1. tetragonal LaBi2O4Cl (P4/mmm), applied [110]–[001] shear of +2.25%: GW (G0W0@PBE) calculated smallest direct gap 2.245 eV [experimental value: unstrained LaBi2O4Cl (P21/c): band gap = 2.79 eV (powder, optical absorption edge)]
2. ScAlN2 (R-3m): GW (G0W0@PBE) calculated smallest direct gap 3.872 eV
3. GeSi7 (P-43m), -3.6% biaxial strain in the (001) plane: GFN1-xTB (tight binding) (remark: doubtful: the gap is so narrow that the bands may be crossed or inverted) calculated smallest direct gap 0.055 eV
4. orthorhombic CdZn2O3 (Imm2), biaxial ε_∥ = +3%, (001) plane: DFT-PBEsol (remark: doubtful: the gap is so narrow that the bands may be crossed or inverted) calculated smallest direct gap 0.044 eV